First-principles data

Formula & Space group & System & Functional & Remark & Calculated widest gap near the Fermi level [eV] & Calculated gap between filled and empty levels [eV] & experiment \\
\hline
tetragonal Cu$_2$CdGeSe$_4$ & - & neutral Cd vacancy, 32-atom cell & r2SCAN meta-GGA & - & 0.405 & 0.000 & undoped Cu2CdGeSe4 (tetragonal stannite, I-42m): band gap 1.2 eV (single crystal, 300 K, optical absorption) \\
ordered Mg$_{0.5}$Zn$_{0.5}$O & Cm & Al atom occupying a Zn lattice site (site 2 of 2), 25% Al & GGA-PBE & - & 1.891 & 0.000 & Mg0.5Zn0.5O (alloy): band gap 4.5 eV (film, metastable solid solution) \\
ordered Sb$_2$Se$_{1.25}$S$_{1.75}$ & Pm & neutral Se vacancy (site 3 of 5), 40-atom cell & PBE0@PBE & - & 2.027 & 2.027 & - \\
ordered In$_{1.5}$Ga$_{0.5}$O$_3$ & R3 & neutral In vacancy (site 2 of 3), 40-atom cell & GGA-PBE & - & 0.842 & 0.087 & - \\
α-Si$_3$N$_4$ & - & - & PBE+D3(BJ) & - & 4.630 & 4.630 & optical gap 5.6 eV (powder, diffuse reflectance edge) \\
ordered Mg$_{0.5}$Cd$_{0.5}$S$_{0.5}$Se$_{0.5}$ & Pmm2 & neutral Cd vacancy, 32-atom cell & HSE06 hybrid DFT & - & 2.294 & 2.294 & - \\
Al1 H6 Li3 & R$\bar{3}$ & Hg atom occupying an Al lattice site (site 2 of 2), 1 in 4 & GGA-PBEsol & doubtful: the moment doesn't fit the electron count, so bands are partly filled on this k-mesh & 1.953 & 0.000 & - \\
Ge1 S2 Sb2 Te2 & R3m & neutral Sb vacancy (next to 6 Te), 28-atom cell & rVV10 & - & 0.485 & 0.000 & - \\
O8 Sc4 Sn1 & C2/m & neutral O vacancy (next to 2 Sc and 1 Sn), 26-atom cell & r2SCAN meta-GGA & - & 2.652 & 2.652 & - \\
tetragonal LiInO$_2$ & - & Mg atom occupying a Li lattice site, 10% Mg & PBE+D3 & - & 1.748 & 0.000 & undoped LiInO2 (tetragonal, I41/amd): band gap 4.0 eV (powder, UV-vis diffuse reflectance) \\
ordered Mg$_{0.75}$Zn$_{0.25}$O & Cmmm & - & B3LYP & - & 5.732 & 5.732 & - \\
ScAlGa6O12 & P1 & neutral Sc-on-Ga antisite (site 1 of 6), 40-atom cell & HSE06 hybrid DFT & - & 4.506 & 4.506 & - \\
GeSi3O8 & C2/m & neutral Ge-on-Si antisite (site 2 of 2), 36-atom cell & PBE+D3(BJ) & - & 3.869 & 3.869 & - \\
Cl1 Mg8 O11 Zn4 & P3m1 & - & SCAN & - & 2.761 & 0.000 & - \\
RbKTiCl6 & F-43m & Sn substituting for Ti, 1 in 4 & GGA-PBEsol & - & 2.119 & 2.119 & - \\
ordered PbZr$_{0.5}$Ti$_{0.5}$O$_3$ & Pm & neutral O vacancy (next to 2 Ti), 30-atom cell & GGA-PBE & - & 1.330 & 0.884 & - \\